Computed values

formula & space group & case & lab value & theory & remark & result \\
\hline
HfZrPtS6 & P3m1, trigonal & - & - & rev-vdW-DF2 & - & ΔEf -1.3 eV per atom \\
rock-salt YN & - & biaxially strained by -1.5% in the (111) plane & unstrained YN (Fm-3m): smallest direct gap 1.45 eV (powder, optical absorption edge) & GW (G0W0@r2SCAN) & - & calculated direct band gap 1.137 eV \\
TaNbNi2Si2 & Pmn2_1, orthorhombic & - & - & HSE06 hybrid DFT & - & mean density of states in a window of roughly ±0.4 eV centred on EF 0.396 states/eV per atom \\
body-centered cubic Al & - & at 5 GPa & Al (Fm-3m) at ambient pressure: volume 16.41 Å³/atom (diffraction) & GGA-PBEsol & - & cell volume per atom 16 Å^3/atom \\
AuCu5 & Pmmn, orthorhombic & - & - & GGA-PBEsol & - & mean density of states in a window of roughly ±0.4 eV centred on EF 0.320 states/eV per atom \\
Li2Ga2Se3Te & C2, monoclinic & - & - & PBEsol+D3(BJ) & - & harmonic mean of the directional hole effective masses 0.392 m_e; Hill shear modulus 15.22 GPa; modulus of elasticity (Hill average) 40.60 GPa; Poisson's ratio (Voigt–Reuss–Hill average) 0.334; polycrystalline longitudinal sound velocity 3.663 km s⁻¹ \\
cubic HfO2 & - & - & HfO2 (phase not stated): smallest direct gap 5.9 eV & LDA (VWN) & - & calculated direct band gap 3.629 eV \\
C10H16N2O2 & P-1 & at 0.5 GPa & - & GW (G0W0@PBEsol) & - & calculated direct band gap 5.254 eV \\
Ti3MnPt12 & Im-3m, cubic & - & - & r2SCAN meta-GGA & - & cell volume per atom 15 Å^3/atom \\
CrNi2Rh & P4/mmm, tetragonal & - & - & r2SCAN meta-GGA & doubtful & a 3.618 Å; length of lattice vector c 3.663 Å; ρ_calc 9.433 g/cm³; mean distance to the closest neighbouring atom 2.558 Å \\
SrCa3Ge6 & Pm & - & - & GGA-PBEsol & - & cell volume per atom 28 Å^3/atom \\
W3SeS & Cmcm, orthorhombic & - & - & WC & doubtful & mean density of states in a window of roughly ±0.2 eV centred on EF 0.692 states/eV per atom \\
SrPbCr2O8 & I-4m2, tetragonal & - & - & r2SCAN meta-GGA & - & elastic constant C13 44.16 GPa; elastic constant C33 177.9 GPa; elastic constant C44 20.33 GPa; Poisson's ratio (Voigt–Reuss–Hill average) 0.379; polycrystalline longitudinal sound velocity 4.386 km s⁻¹; transverse sound velocity vt of the polycrystalline aggregate 1.935 km s⁻¹ \\
Ge2Si & I4/mmm, tetragonal & initially MoSi2-type & - & AM05 & - & cell volume per atom 17 Å^3/atom \\
TiSi & Cmmm, orthorhombic & [001] axis strained uniaxially by +1% & - & r2SCAN meta-GGA & - & mean density of states in a window of roughly ±0.2 eV centred on EF 0.511 states/eV per atom; average Fermi velocity 4.612 10⁵ m/s; energy relative to the unstrained structure 0.914 meV/atom; uniaxial stress σ (positive in tension) 1.995 GPa \\
Rb2SrCdBi2 & P-4m2 & - & - & PET-OMAD-S (machine-learned potential) & - & elastic constant C44 6.94 GPa; Poisson's ratio (Voigt–Reuss–Hill average) 0.268; polycrystalline longitudinal sound velocity 2.285 km s⁻¹; transverse sound velocity vt of the polycrystalline aggregate 1.287 km s⁻¹; Debye temperature from elastic constants 125.2 K \\
Zr6CBi & R-3, rhombohedral & - & - & r2SCAN+SOC & - & ΔEf -0.4 eV per atom \\
hematophanite-type Pb4Fe3O8Br & - & at 3 GPa & - & r2SCAN meta-GGA & - & cell volume per atom 15 Å^3/atom \\
C18H4Cl4N4S4 & P-1, triclinic & at 2 GPa & C18H4Cl4N4S4 (P-1): a = 6.1, b = 7.63, c = 10.25 Å (single crystal, single-crystal X-ray diffraction, on the paper's own axes) & HSE06+D3 & - & a 5.924 Å; b-axis length 7.423 Å; length of lattice vector c 10.15 Å; ρ_calc 2.123 g/cm³; mean distance to the closest neighbouring atom 1.363 Å; shortest bond length from Cl to its first coordination sphere 1.700 Å \\
CsRbNaAs & P63mc & at 4 GPa & - & r2SCAN meta-GGA & - & cell volume per atom 32 Å^3/atom \\
Au2Al3Zn & Pn-3m, cubic & - & - & GGA-PBEsol & - & ΔEf -0.4 eV per atom \\
CoAsS & Pmn21 & - & - & WC & doubtful: it includes the strain energy of another functional's geometry & ΔEf -0.6 eV per atom \\
MnCu3 & Pm-3m, cubic & - & - & GGA-PBEsol & not the ground state & B0 146 GPa \\
Ga5N2PBi2 & R3m & - & - & SOGGA & - & mean density of states in a window of roughly ±0.2 eV centred on EF 0.267 states/eV per atom \\